Task: estimate the r2SCAN+rVV10 result for ordered BiBr₀.₂₅Cl₀.₇₅ (Cm).
Answer: formation energy -0.72 eV/atom

Q: What does rev-vdW-DF2 give for MgTe2 (P-421m)?
A: The magnetization M is 0.00 μB/atom.

Task: estimate the HSE result for Cs3Tl2Cl5 (Cmmm).
Answer: calculated bandgap 4.18 eV

Task: estimate the HSE result for Bi2Ge2Te5 (P3m1).
Answer: calculated bandgap 0.48 eV

Task: estimate the GGA-PBE result for CrNaTe₂ (Fd-3m).
Answer: formation energy -0.47 eV/atom

Task: estimate the r²SCAN result for Al₄NiFe₄W (R-3m).
Answer: atomic volume 11.9 Å3/atom

Q: What does GGA-PBE give for CoTa₆Ge₂ (P-62m)?
A: The magnetization M is 0.00 μB/atom.

Task: estimate the r²SCAN result for Cu3Ge4ReO12 (R-3).
Answer: magnetization M 0.00 μB/atom

Task: estimate the GGA-PBE result for Hf₆O₉N₂ (Cm).
Answer: magnetization M 0.00 μB/atom

Q: What does r²SCAN give for NaGdSiSe4 (Pnma)?
A: The formation energy is -1.30 eV/atom.

Q: What does HSEsol give for MgCaPoTe (I2₁2₁2₁)?
A: The atomic volume is 39.4 Å3/atom.

Q: What does GGA-PBE give for Cr₂CuS₄ (P2₁/c)?
A: The atomic volume is 16.0 Å3/atom.
When Cr2CuS4 (Fd-3m) is measured, the volume is 16.86 Å³/atom (diffraction).

Q: What does r²SCAN give for VTa₃C₃ (R3m)?
A: The magnetization M is 0.00 μB/atom.

Q: What does r2SCAN+U give for NiKF₆ (R-3m)?
A: The site magnetic moment (max.) is 0.15 μ_B, the magnetization is 0.11 T, the spin polarization ratio at the Fermi energy (absolute value) is 100 % and the energetic preference for ferromagnetism over the lowest-lying alternative ordering is 23 meV per magnetic atom.

Task: estimate the r²SCAN result for NaGaH3 (P-3).
Answer: calculated bandgap 2.87 eV

Q: What does HSE give for perovskite MgKF₃ (Pm-3m)?
A: The calculated smallest direct band-gap energy Eg,dir is 9.76 eV, the crystal density is 3.11 g/cm^3 and the formation energy ΔEcp relative to the most competing phases is -18 meV per atom.
Measurements on it find a density of 3.15 g/cm³ (perovskite, single crystal, 293 K, bulk density).